Task: estimate the MACE-MPA-0 (machine-learned potential) result for Mg₃Ni₃P₄ (space group P4̄3m, No. 215).
Answer: cell volume per atom 17 Å³ per atom

Q: What does r2SCAN give for BaZn₂O₃ (space group Immm, No. 71)?
A: The B0 is 128 GPa.

Task: estimate the r2SCAN+rVV10 result for CO₂ (space group R3̄c, No. 167).
Answer: cell volume per atom 13 Å³ per atom
In experiments on CO2 (Pa-3), the volume is 14.82 Å³/atom (150 K, diffraction).

Task: estimate the r2SCAN result for RuCo2Ni2Si10 (space group R3m) (+1.2% uniaxial strain along [0001]).
Answer: near-Fermi-level density of states (DOS, window half-width ≈ 0.4 eV) 0.243 states/eV per atom, elastic strain energy 1.350 meV per atom and uniaxial stress (+ tensile, − compressive) 2.999 GPa

Task: estimate the PET-OMat-S (machine-learned potential) result for Cs4Ag2AsSb (space group Amm2).
Answer: B0 14 GPa

Task: estimate the SevenNet-l3i5 (machine-learned potential) result for CaYSe₂ (space group P4/mmm, No. 123) (remark: without LO-TO splitting).
Answer: highest optical phonon frequency at Γ 201 cm⁻¹

Q: What does PBEsol give for NbPt₆Zn (space group P4/mmm, No. 123)?
A: The cell volume per atom is 15 Å³ per atom.

Q: What does vdW-DF give for V₅CuOs₄ (space group P4/mmm, No. 123) (remark: doubtful: it includes the strain energy of another functional's geometry)?
A: The E_form is -0.1 eV atom⁻¹.

Q: What does mBJ give for MoPF₆ (space group R3̄, No. 148)?
A: The largest atomic spin magnetic moment is 2.674 μB.

Q: What does TPSS give for Ni₃AuIn₂ (space group P6/mmm, No. 191)?
A: The E_form is 0.0 eV atom⁻¹.

Task: estimate the HSE06 result for SiC₂N₄ (space group Pn3̄m, No. 224) ((111) biaxial strain, ε∥ = +3.6%, ε⊥ = 0).
Answer: computed band-gap energy 5.5 eV

Q: What does LDA give for MnCoNi₆ (space group Pmm2, No. 25)?
A: The near-Fermi-level density of states (DOS, window half-width ≈ 0.2 eV) is 1.227 states/eV per atom, the electron spin polarization in an energy window around EF is -48.89 % and the largest atomic spin magnetic moment is 2.750 μB.

Q: What does r2SCAN give for In₃BN₂P₂ (space group P3m1, No. 156) (under biaxial strain of -2.4% in the (0001) plane)?
A: The cell volume per atom is 16 Å³ per atom.

Q: What does PET-OMAD-S+D3(BJ) (machine-learned potential) give for C4HN5 (space group P21/c) (at 4 GPa)?
A: The cell volume per atom is 10 Å³ per atom.
In the lab, C4HN5 (P21/c) at ambient pressure shows a volume of 12.72 Å³/atom (200 K, diffraction).

Task: estimate the PET-OMat-S (machine-learned potential) result for WS₃ (space group Pm3̄m, No. 221) ([111] axis strained uniaxially by +0.5%).
Answer: elastic strain energy 0.103 meV per atom and uniaxial stress (+ tensile, − compressive) 0.282 GPa

Task: estimate the LDA result for Cs2BaPb2Te4 (space group C2/m) (+1.2% shear strain between [001] and [010]).
Answer: effective mass of electrons 0.26 m0

Task: estimate the PBEsol result for RbZnAuTe₂ (space group Cmme, No. 67).
Answer: cell volume per atom 32 Å³ per atom

Q: What does r2SCAN+D4 give for AgCu₂AsSe₄ (space group I4̄2m, No. 121) (constrained to the AgCu₂SbSe₄ lattice)?
A: The computed band-gap energy is 0.0 eV.

Q: What does mTASK give for GeH₄ (space group Pmma, No. 51) (remark: doubtful)?
A: The real refractive index (589 nm) is 0.214.

Q: What does SevenNet-0 (machine-learned potential) give for zircon-type LuVO4 (space group I41/amd) (+1% uniaxial strain along [110])?
A: The elastic strain energy is 0.331 meV per atom and the uniaxial stress (+ tensile, − compressive) is 0.812 GPa.

Q: What does WC give for CaCdPH (space group P6₃mc, No. 186) (under biaxial strain of +2% in the (0001) plane)?
A: The computed band-gap energy is 1.0 eV.

Q: What does PBE+U give for Ni3PO7 (space group R3m)?
A: The cell volume per atom is 12 Å³ per atom.

Q: What does r2SCAN+D3(BJ)-ATM give for C₁₃H₉BrN₂O₂Se (space group P2₁/c, No. 14)?
A: The E_form is -0.1 eV atom⁻¹.

Task: estimate the PBEsol result for CrS (space group P6₃/mmc, No. 194) (constrained to the CrSe lattice).
Answer: computed band-gap energy 0.0 eV